1. Ni: WC average DOS within approximately ±0.4 eV of the Fermi level 1.577 states/eV per atom, spin polarisation in the vicinity of the Fermi level -66.03 %, maximum site-projected spin moment 0.665 μB, unscreened plasma energy averaged over polarisation directions 6.991 eV, ⟨ρλ⟩ (orientational average) 4.083 10⁻¹⁶ Ω m² [measured: ordered moment 0.6 μB (for Ni, reduced to saturation at 0 K), plasma energy 4.88 eV (Drude fit by eye to infrared optical constants); Ni (Fm-3m): product of resistivity and mean free path 18.3 10⁻¹⁶ Ω m² (film, 295 K, by Fuchs' model, Fuchs-Sondheimer fit of resistivity against thickness)]
2. HfZrNbN3 (Imm2), neutral Nb vacancy, 30-atom cell: r²SCAN average DOS within approximately ±0.4 eV of the Fermi level 0.268 states/eV per atom
3. orthorhombic Ag$_7$Au$_2$In$_2$Sn (Amm2): GGA-PBE average DOS within approximately ±0.4 eV of the Fermi level 0.281 states/eV per atom, mixing energy relative to Au$_2$Ag$_7$Sn$_3$ and Au$_2$Ag$_7$In$_3$ in the Amm2 structure 1.723 meV/atom
4. cubic Al$_{12}$Nb (Im$\bar{3}$): SCAN average DOS within approximately ±0.4 eV of the Fermi level 0.445 states/eV per atom
5. orthorhombic AlHf$_2$Zr (Pmm2), Sc dopant on a Hf site (next to 4 Al, 6 Hf and 2 Zr), sublattice concentration 1/16: PW91 average DOS within approximately ±0.4 eV of the Fermi level 0.968 states/eV per atom
6. monoclinic ordered W$_{0.5}$Mo$_{0.5}$Te$_2$ (P2$_1$/m), neutral Te monovacancy (site 2 of 4), 24-atom host supercell: rVV10 average DOS within approximately ±0.4 eV of the Fermi level 0.387 states/eV per atom
7. monoclinic MoNTi (C2/c), S dopant on a N site, sublattice concentration 1/10: GGA-PBE average DOS within approximately ±0.4 eV of the Fermi level 0.557 states/eV per atom
8. orthorhombic N$_2$Nb$_2$SiTa$_2$ (F222): GGA-PBE average DOS within approximately ±0.4 eV of the Fermi level 0.504 states/eV per atom
9. orthorhombic Li$_7$Pb$_2$ (Cmmm), Sb dopant on a Pb site (next to 13 Li and 1 Pb), sublattice concentration 1/8: GGA-PBE average DOS within approximately ±0.4 eV of the Fermi level 0.223 states/eV per atom
10. trigonal ordered Si$_{0.5}$Ge$_{0.25}$Sn$_{0.25}$ (P3m1), neutral Si monovacancy (next to 1 Si and 3 Sn), 36-atom host supercell: GGA-PBEsol average DOS within approximately ±0.4 eV of the Fermi level 0.175 states/eV per atom
11. trigonal In$_2$Li (P$\bar{3}$m1), Ga dopant on a Li site, 11.1% Ga doping: revPBE (remark: doubtful: the k-mesh, or the interpolation on it, may be too coarse) average DOS within approximately ±0.4 eV of the Fermi level 0.434 states/eV per atom
12. Ba4ScSbTa2O12 (P4/mmm): r²SCAN average DOS within approximately ±0.4 eV of the Fermi level 0.129 states/eV per atom